Computed values

LaLu3O6 (R3); DSH; computed VBM–CBM gap: 6.96 eV
TaVNbRu (Imma); r²SCAN; computed VBM–CBM gap: 0.00 eV
PdCa2H4 (I4/mmm); TASK; hole effective mass (harmonic mean over directions): 0.656 m₀
Ga2Cu2Se3S (C2), under 1 GPa; r²SCAN (remark: without LO-TO splitting); highest-frequency Γ mode without LO–TO splitting: 334 cm^-1
MgScCuTe3 (P21/m); r2SCAN+rVV10; computed minimum direct band gap: 0.521 eV
CoBiS (Pmn21); r²SCAN; density ρ: 9.110 g cm⁻³; mean distance to the closest neighbouring atom: 2.375 Å; cell parameter a: 3.689 Å; b-axis lattice constant: 4.979 Å; unit cell dimension c: 5.954 Å; mean distance d_avg of the 4 nearest atoms from the Bi site: 2.607 Å
ZnSiP2 (Pna21); PET-MAD-S 1.6 (machine-learned potential) (remark: without LO-TO splitting); highest-frequency Γ mode without LO–TO splitting: 481 cm^-1; vs observed: ZnSiP2 (I-42d): highest zone-centre phonon = 494 cm⁻¹ (optical phonon spectroscopy)
CdTaI4 (C2/m); optB88-vdW; formation energy per atom: -0.68 eV per atom
CoSi (Pnma); GGA-PBEsol (remark: without LO-TO splitting); highest-frequency Γ mode without LO–TO splitting: 466 cm^-1; vs observed: CoSi (P213): highest zone-centre phonon = 420 cm⁻¹ (single crystal, infrared reflectivity)
Te5Se (P1); PET-OMAD-S (machine-learned potential); transverse sound velocity v_t of the polycrystalline aggregate: 1.354 km/s; θ_D from the mean sound velocity: 144.7 K
CdMgLi2Sb2 (P-4m2); r²SCAN; average volume per atom: 24.6 Å3/atom
Sb3Al2AsN2P2 (Cm); vdW-DF-cx; average volume per atom: 21.2 Å3/atom
Al2GaAs2Sb (Imm2), (010) in-plane biaxial strain of +2.4%; LDA; E_strain: 11.54 meV/atom; mean biaxial stress (tension positive): 3.242 GPa
MgSe (F-43m), lattice fixed to that of MgPo; r²SCAN (remark: without LO-TO splitting); highest-frequency Γ mode without LO–TO splitting: 144 cm^-1
InZnCsCl6 (P312); LDA; electron effective mass: 0.60 m₀
NbOClBr2 (C2); rVV10; computed minimum direct band gap: 1.882 eV